crystal  space group  case  theory  remark  result  measured
alpha-Cu3O8V2  -  B-on-Cu substitution (5-fold site), on 1 of 6 sublattice sites  DFT-r2SCAN  -  M_tot per cell 4 Bohr magnetons; largest atomic spin magnetic moment 0.667 Bohr magnetons  -
HLiSe  Ama2, orthorhombic  -  PET-OMAD-S (machine-learned potential)  -  cell volume per atom 17.4 Å3/atom  -
C₃Nb₃Zr  R3m, rhombohedral  (112̄0) slab, 6.3 Å thin film  DFT-r2SCAN  -  work function Φ 3.37 eV  -
CrPt2Al  P4/mmm  -  MACE-MPA-0 (machine-learned potential)  -  Hill-averaged shear modulus GH 78.17 GPa; Young's modulus (Voigt–Reuss–Hill average) 208.0 GPa; C11 272.7 GPa; C12 145.9 GPa; C13 175.9 GPa; C33 310.5 GPa  -
Pt3PdS8  R-3m  -  r2SCAN+D3(BJ)  -  cell volume per atom 19.6 Å3/atom  -
CaCu₂P₂Sr  P3̄m1, trigonal  neutral Ca-site vacancy (V_Ca), supercell of 24 atoms  DFT-r2SCAN  -  avg. 1NN radial relaxation around the defect (+ outward, − inward) -0.027 Å; max. displacement of host atoms 0.089 Å  -
PdPt₈  -  (110) film, thickness ≈ 12 Å, indexed as {100} in the underlying cubic cell, Ru substituted for the outermost Pt  DFT-HSE06  -  calculated band gap 0.00 eV  -
Al₂Au₃  Pnma, orthorhombic  -  DFT-HSE06  doubtful: it includes the strain energy of another functional's geometry  ΔHf -0.35 eV atom⁻¹  -
Nb5Pd4Au  P4/mmm  -  BEEF-vdW  doubtful: it includes the strain energy of another functional's geometry  ΔHf -0.20 eV atom⁻¹  -
O₄Sn₂Ti  P4₂/mbc, tetragonal  Ge dopant on an O site (Ge_O) (next to 1 Sn and 2 Ti), on 1 of 16 sublattice sites  DSH  -  calculated max. energy gap near EF 1.445 eV; calculated energy gap between occupied and unoccupied states 1.445 eV  O4Sn2Ti (P42/mbc): optical gap = 1.5 eV (roughly, the onset of the photovoltage, at an unstated temperature, by surface photovoltage spectroscopy, on a powder)
BaAgSF  P4/nmm  Br substituting for S, 1 in 8  DFT-r2SCAN  -  calculated max. energy gap near EF 1.859 eV; calculated energy gap between occupied and unoccupied states 0.000 eV  -
Cu₃K₃P₂  R3̄m, rhombohedral  -  DFT-HSE06  -  calculated max. energy gap near EF 2.107 eV; calculated energy gap between occupied and unoccupied states 2.107 eV  -
MgNi₅  -  (010) film, film thickness ~11 Å  DFT-r2SCAN  -  N(E) within ~0.2 eV of EF 0.962 states/eV per atom; electron spin polarization in an energy window around EF -70.46 %; largest atomic spin magnetic moment 0.798 Bohr magnetons  -
NiS₄V₂  C2/m, monoclinic  (001) slab, 10.4 Å thin film  DFT-r2SCAN  -  work function Φ 5.35 eV  -
NbMo3Se8  P-6m2  neutral Mo vacancy (site 1 of 2), 36-atom cell  r2SCAN+D3(BJ)  -  avg. 1NN radial relaxation around the defect (+ outward, − inward) 0.044 Å; max. displacement of host atoms 0.083 Å  -
As₄Ga₄InSb  Imm2, orthorhombic  (100) slab, 8.3 Å thin film  DFT-PBEsol  -  valence band maximum below the vacuum level 4.73 eV  -
CoHf₆Pd₂  Amm2, orthorhombic  -  DFT-PBEsol  -  N(E) within ~0.2 eV of EF 0.984 states/eV per atom; Hill-averaged shear modulus GH 32.51 GPa; Young's modulus (Voigt–Reuss–Hill average) 90.38 GPa; Voigt-Reuss-Hill Poisson ratio ν_VRH 0.390; longitudinal wave speed cL in a polycrystal 3.671 km s⁻¹; polycrystalline transverse sound velocity 1.559 km s⁻¹  -
Ca₄NSb₂  I4/mmm, tetragonal  (100) slab, 11.8 Å thin film  DFT-r2SCAN  -  surface energy per unit area 0.79 J m-2  -
Ag₃Cu  P4/nmm, tetragonal  (001) slab, 15.3 Å thin film  DFT-r2SCAN  -  work function Φ 4.13 eV  -
S₃Se₇Sn₄V  P3m1, trigonal  Bi dopant on a Sn site (Bi_Sn) (site 2 of 4), on 1 of 12 sublattice sites  r2SCAN+D3(BJ)  doubtful: it includes the strain energy of another functional's geometry  ΔE_sub 1.16 eV  -
EuPd₃  Pm3̄m, cubic  -  HSEsol  -  calculated band gap 0.00 eV  -
Fe4Ni5  -  (100) film, about 11 Å thick ({110} on the underlying cubic axes), with Co for the outermost Fe  DFT-PBEsol  -  work function Φ 4.63 eV  -
Cl₆Cu₂Mo  R3, rhombohedral  -  r2SCAN+D3(BJ)  -  ΔHf -0.93 eV atom⁻¹  -
CN₂Ti₃  P2₁/m, monoclinic  -  DFT-PBEsol  -  N(E) within ~0.4 eV of EF 0.348 states/eV per atom  -